Simulation summary

SrI2 (strontium iodide) in Fm-3m, #225 by PW91 -> compression modulus 24 GPa
Hg2S2Se3Zn3 in R3m, #160 by Stillinger-Weber (force field) -> compression modulus 68 GPa
MgCd3Zn2S6 (magnesium cadmium zinc sulfide) in P3m1, #156 by PET-OMat-S (machine-learned potential) -> compression modulus 57 GPa
Ge2O8PbW in Cmm2, #35 by MACE-MPA-0 (machine-learned potential) -> compression modulus 145 GPa
MgO (magnesium oxide) by DFT (PBE) -> compression modulus 150 GPa; vs experiment: bulk modulus = 159.9 GPa
epsilon-FeSi in P213, #198 by WC -> compression modulus 224 GPa; vs experiment: bulk modulus = 160 GPa (B20, powder, neutron diffraction)
Ca3Zn2O5 (calcium zinc oxide) in R-3m, #166 by rigid-ion Morse (force field) -> compression modulus 135 GPa
CsCl-type AuCs by DFT-LDA -> compression modulus 21 GPa
NaCsGeH6 in F-43m by PET-MAD-S 1.6 (machine-learned potential) -> compression modulus 20 GPa
TaWMoP3 (tantalum tungsten molybdenum phosphide) in P-6m2, #187, P-6m2 order with 14% unlike pairs by SevenNet-l3i5 (machine-learned potential) -> compression modulus 238 GPa
MgMnF4 in Cmmm by DFT (PBEsol) -> compression modulus 99 GPa
CsRbPb2Cl6 (cesium rubidium lead chloride) in P4/mmm, #123 by MACE-MPA-0+D3(BJ) (machine-learned potential) -> compression modulus 23 GPa